{"compound": "orthorhombic HfRuSi", "space_group": "No. 62", "system": "(0 1 0) surface plane, 4.0 Å thick film", "method": "r²SCAN", "work function [eV]": 4.39}
{"compound": "Sc5RhAg4", "space_group": "P4/mmm", "system": "(101) surface, 9.7 Å film", "method": "HSE", "work function [eV]": 3.57}
{"compound": "tetragonal AlRu3Ta2", "space_group": "No. 123", "system": "(1 0 1) surface plane, 11.8 Å thick film", "method": "HSE", "theoretical band gap [eV]": 0.00}
{"compound": "rhombohedral Al6GaP7", "space_group": "No. 146", "system": "point defect Cu_{i}[0], pure-element reservoirs, 28-atom supercell", "method": "LDA", "remark": "doubtful: it includes the strain energy of another functional's geometry", "formation energy [eV]": 1.71}
{"compound": "cubic AlCu2Pt", "space_group": "No. 216", "system": "(1 1 0) surface plane, 6.3 Å thick film", "method": "r²SCAN+SOC", "work function [eV]": 4.90}
{"compound": "trigonal AlAs2Ti6", "space_group": "No. 157", "system": "point defect V_{Ti}[0] (11-fold site), 27-atom simulation cell", "method": "r²SCAN", "remark": "doubtful: a label or description may not fit the structure that was computed", "mean outward shift of the defect site's first shell of neighbours [Å]": -0.235, "largest shift of a host atom [Å]": 2.582}
{"compound": "tetragonal AgPdY2", "space_group": "No. 123", "system": "point defect Y_{i}[0], pure-element reservoirs, 32-atom supercell", "method": "r²SCAN+SOC", "remark": "doubtful: it includes the strain energy of another functional's geometry", "formation energy [eV]": 3.58}
{"compound": "monoclinic Ni2Pd3", "space_group": "No. 15", "system": "(0 1 0) surface plane, 13.1 Å thick film", "method": "r²SCAN", "work function [eV]": 4.53}
{"compound": "tetragonal MoTa", "space_group": "No. 139", "system": "point defect Nb_{Ta} (8-fold site), 1/16 substitution", "method": "GGA-PBEsol", "density of states within about 0.4 eV of the Fermi level [states/eV per atom]": 0.645}
{"compound": "CaMgSn6", "space_group": "P4/mmm", "system": "neutral Ca-on-Mg antisite, 32-atom cell", "method": "r²SCAN", "density of states within about 0.4 eV of the Fermi level [states/eV per atom]": 0.410}
{"compound": "Bi4GeSnTe8", "system": "freestanding sheet", "method": "r²SCAN+SOC", "electron affinity [eV]": 4.86}
{"compound": "monoclinic In2Sr2Zn", "space_group": "No. 12", "method": "HSE", "density of states within about 0.4 eV of the Fermi level [states/eV per atom]": 0.554}
{"compound": "monoclinic ordered WSe1.5Te0.5", "space_group": "No. 10", "method": "LDA", "electron effective mass [electron masses]": 0.49}
{"compound": "rhombohedral In2MgO6Sn", "space_group": "No. 146", "system": "point defect V_{Mg}[0], 40-atom simulation cell", "method": "r²SCAN", "net spin moment of the cell [μB]": 2, "largest spin moment on one atom [μB]": 0.321}
{"compound": "CuHfPd2", "system": "(100)-oriented film, approximately 8 Å in thickness, {110}-oriented in the parent tetragonal frame, gold in place of the outermost copper", "method": "HSE", "theoretical band gap [eV]": 0.00}
{"compound": "triclinic ordered Si1.5Ge0.5C", "space_group": "No. 1", "method": "r²SCAN", "density of states within about 0.4 eV of the Fermi level [states/eV per atom]": 0.110}
{"compound": "D022 VPt3", "space_group": "I4/mmm", "system": "Sn substituting for V, 1 in 9", "method": "BEEF-vdW", "density of states within about 0.4 eV of the Fermi level [states/eV per atom]": 0.923, "spin polarisation near the Fermi level [%]": 18.95, "net spin moment of the cell [μB]": 4.205, "largest spin moment on one atom [μB]": 0.813}
{"compound": "orthorhombic Al2AsIn3Sb4", "space_group": "No. 44", "system": "point defect V_{Sb}[0] (site 3 of 4), pure-element reservoirs, 30-atom supercell", "method": "r²SCAN", "formation energy [eV]": 3.92}
{"compound": "orthorhombic NbPRu", "space_group": "No. 62", "method": "MACE-MPA-0 (machine-learned potential)", "formation energy [eV per atom]": -0.86}
{"compound": "Cd3Zn2Se2Te3", "space_group": "Imm2", "system": "(100) surface, 8.7 Å film", "method": "HSE12s", "remark": "doubtful: it includes the strain energy of another functional's geometry", "surface energy [J/m²]": 0.24}
{"compound": "Cd2MgS3", "system": "(10-10)-oriented film, film thickness ~10 Å, {211}-oriented with respect to the parent cubic axes, Hg in place of the outermost Cd", "method": "LDA", "ionization energy [eV]": 5.65}
{"compound": "tetragonal Al2CaZn4", "space_group": "No. 139", "method": "GGA-PBEsol", "density of states within about 0.4 eV of the Fermi level [states/eV per atom]": 0.392}
{"compound": "ScAl2N3", "space_group": "I-4m2", "system": "Sn substituting for Al, 1 in 10", "method": "r²SCAN", "remark": "doubtful", "net spin moment of the cell [μB]": 0.407, "largest spin moment on one atom [μB]": 0.023}
{"compound": "orthorhombic cadmium metastannate (CdSnO3)", "space_group": "No. 62", "system": "(0 0 1) surface plane, 11.0 Å thick film", "method": "HSE", "mean distance to the nearest neighbour [Å]": 2.083, "distance between the film's outermost nuclei [Å]": 9.967, "shortest distance between two atoms [Å]": 1.968}
{"compound": "HfSn2S6", "space_group": "P-3m1", "system": "As substituting for S (site 1 of 3), 1 in 24", "method": "PET-OMat-S+D3(BJ) (machine-learned potential)", "substitution energy [eV]": 1.96}
{"compound": "hexagonal AlIn2La6", "space_group": "No. 189", "system": "(10-10) surface plane, 21.9 Å thick film", "method": "mBEEF", "work function [eV]": 2.69}
{"compound": "germanium-III", "method": "GGA-PBEsol", "volume [Å³ per atom]": 20.5, "experiment": "volume 20.45 Å³/atom (diffraction)"}
{"compound": "monoclinic CaCd2Cs2O4", "space_group": "No. 12", "system": "point defect Cd_{i}[0], 27-atom simulation cell", "method": "GLLB-SC", "theoretical widest gap near the Fermi level [eV]": 2.690, "theoretical gap between filled and empty levels [eV]": 2.690}
{"compound": "HfPd8Al2", "space_group": "Immm", "system": "(001) surface, 12.2 Å film", "method": "MS-B86bl", "work function [eV]": 4.57}
{"compound": "orthorhombic Al2Cu3Zn", "space_group": "No. 74", "system": "(0 0 1) surface plane, 12.5 Å thick film", "method": "r²SCAN+rVV10", "remark": "doubtful: it includes the strain energy of another functional's geometry", "surface energy [J/m²]": 1.38}
{"compound": "trigonal AlMg6Zn", "space_group": "No. 156", "system": "point defect Mg_{Zn}[0], 72-atom simulation cell", "method": "HSE", "density of states within about 0.4 eV of the Fermi level [states/eV per atom]": 0.347}
{"compound": "trigonal SSeTe2W2", "space_group": "No. 156", "system": "point defect P_{Se}, 1/4 substitution", "method": "r²SCAN+rVV10", "substitution energy [eV]": 1.12}